[DFT-r2SCAN] CoRh₃ [Pm3̄m, No. 221]: V/N = 13 Å3/atom
[DFT-PBE] Li2(HF2)F [R-3m]: V/N = 9 Å3/atom
[r²SCAN+rVV10] RbMn₂SbTe [I4mm, No. 107]: V/N = 30 Å3/atom
[r²SCAN+U+rVV10] VO [Pm3̄m, No. 221]: V/N = 10 Å3/atom; vs experiment: VO (Fm-3m): volume = 8.57 Å³/atom (diffraction)